First-principles data

According to SCAN, HfVO4 (Pmn2_1, #31) has a calculated band gap of 0.7 eV. Experimentally, SiO2 (amorphous, fused silica) has a band gap of 9.0 eV (298 K). At the PBEsol level, high cristobalite (silicon dioxide) shows a calculated band gap of 5.5 eV. Experiment gives Al0.75Ga0.25N (alloy, wurtzite, P63mc) a band gap of 5.25 eV (film, 300 K, deep-UV photoluminescence). At the GW (G0W0@PBE) level, ordered Al0.75Ga0.25N (Pm-3m, #221) (at p = 4 GPa) shows a calculated band gap of 3.5 eV. According to PBEsol, LuRu3Si2 (P6/mmm) has a calculated band gap of 0.0 eV. According to PW91, ordered Hf0.5Zr0.5O2 (P-4m2, #115) (+4.5% (001) biaxial strain) has a calculated band gap of 3.4 eV. According to RPBE, Cd7S2Se5 (Immm) (Immm order with 43% unlike pairs) has a calculated band gap of 0.0 eV. At the HSE06@PBE level, GaAl2Sb3 (Imm2, #44) (uniaxially strained by -2% along [010]) shows a calculated band gap of 1.1 eV. In the lab, unstrained In0.5Ga0.5P (CuPt-ordered, R3m) shows a band gap of 1.8 eV (298 K, spontaneously ordered sample, approximate value). At the GLLB-SC level, CuPt-type In0.5Ga0.5P (uniaxially strained by +0.5% along [0001]) shows a calculated band gap of 1.5 eV. At the HSE06@PBE level, LaBa2NbO6 (Amm2) shows a calculated band gap of 4.3 eV. In the lab, Y2O3 (Ia-3) shows a band gap of 5.6 eV (approximate). According to LDA, yttrium(III) oxide (Y2O3) (R-3c, #167) has a calculated band gap of 4.4 eV. According to PBEsol0, YInGa2O6 (R3, #146) has a calculated band gap of 4.8 eV. According to HSE06, AsInS2Te (Imm2, #44) (remark: doubtful: the step to a band edge, which was taken from another method's bands, may not hold here) has a calculated band gap of 0.6 eV. Experimentally, NiS (P63/mmc) has a band gap of 0.15 eV (hexagonal NiAs-type, low-temperature phase, single crystal, optical reflectivity). According to optB88-vdW, α-nickel monosulfide (P6_3/mmc, #194) has a calculated band gap of 0.0 eV. According to PBE+D3, In5GaAs6 (Cm, #8) has a calculated band gap of 0.0 eV. At the PBE level, In2AlAs3 (Pm, #6) (uniaxially strained by +1.2% along [100]) shows a calculated band gap of 0.2 eV. According to HSE06, ordered Ge0.375Si0.625 (Cmm2, #35) (at p = 2 GPa) has a calculated band gap of 0.9 eV.